Calculated properties

compound; space group; system; lab value; method; volume per atom [A^3/atom]
Al2 Ga1 N3; P3m1; -; -; PET-MAD-S 1.6 (machine-learned potential); 11
Pb1 Se5 Sn4; I4/mmm; -; -; r²SCAN; 28
Mo2 Ru3; P-3m1; under 5 GPa pressure; -; r²SCAN; 14
Hf1 O4 Sn1; Cmmm; (001) biaxial strain, ε = -1%; -; r²SCAN; 12
O6 Pb1 Sr2 Ti1; P4mm; uniaxial strain ε = +0.5% along [100]; -; GGA-PBEsol; 14
B2 Ba2 Ca1 O6; C2/m; (001) biaxial strain, ε = -3%; unstrained B2 Ba2 Ca1 O6 (C2/m): volume 13.76 Å³/atom (diffraction); GGA-PBEsol; 13
Al1 As2 In2 P1; Cm; -; -; PET-MAD-S 1.6 (machine-learned potential); 26
F6 In1 Na3; Fm-3m; -; -; MACE-MPA-0+D3(BJ) (machine-learned potential); 16
cubic GeTe; -; -; volume 26.81 Å³/atom (diffraction); rSCAN; 27
Ni1 Si1; Pmmn; under 8 GPa pressure; Ni1 Si1 (Pnma) at ambient pressure: volume 12.15 Å³/atom (diffraction); GGA-PBEsol; 11
B2 MnZn; -; -; volume 14.47 Å³/atom (diffraction); GGA-PBE; 14
CoSi; P63/mmc; started as NiAs type; -; MACE-MPA-0 (machine-learned potential); 12
Nb1 O6 Sn2 Ti1; I4mm; (001) biaxial strain, ε = +3%; -; PET-MAD-S 1.6 (machine-learned potential); 13
Si2N2O; Cmc21; -; volume 11.81 Å³/atom (diffraction); GGA-PBEsol; 12
Cd1 Mg1 O3 Sn1; Pmm2; -; -; TPSS; 18
B4 Ir6 La1 Lu1; P6/mmm; uniaxial strain ε = +1.5% along [0001]; -; PET-OMat-S (machine-learned potential); 14
In3 Sb1; Pmm2; (100) biaxial strain, ε = -1.2%; -; GGA-PBEsol; 26
Ge1 Si1 Ta2; Pmmm; -; -; vdW-DF-cx; 16
Ge2 Si1 Sn1; P-4m2; -; -; LAK; 26
CuZr; Cmcm; +3% biaxial strain in the (100) plane; -; rev-vdW-DF2; 18
Ag1 Ga1 Pt1 Sc1; F-43m; -; -; MACE-MPA-0 (machine-learned potential); 17
Ag1 Na2 Nb1 O4; P-6m2; -; -; MACE-MPA-0 (machine-learned potential); 15
S2 Se2 Te1 Zn5; I-4m2; -; -; PBE+D3(BJ); 23
Hf2 O8 Ti1 Zr1; Pmm2; -; -; GGA-PBEsol; 11
C2 N3 Ti5; R-3m; -; -; MACE-MPA-0 (machine-learned potential); 10
O3 Sr1 Ti1; P4/mbm; (110) biaxial strain, ε = -1.6%; unstrained O3 Sr1 Ti1 (Pm-3m): volume 11.91 Å³/atom (diffraction); GGA-PBEsol; 12
Co1 Ni4 Si10; I4/m; under 10 GPa pressure; -; GFN1-xTB (tight binding); 14
2H-SnS₂; P-3m1; (0001) biaxial strain, ε = -2.4%; -; PET-OMat-S+D3(BJ) (machine-learned potential); 22
Hf1 O8 Sn3; Cm; -; -; MACE-MPA-0+D3(BJ) (machine-learned potential); 14
Zn2AsBr; P3m1; -; -; GGA-PBEsol; 25
In1 Ni2 Sb1; Pmma; -; -; DFT-LDA; 16
Au1 Cu1 F2; R3m; under 1.5 GPa pressure; -; GGA-PBE; 14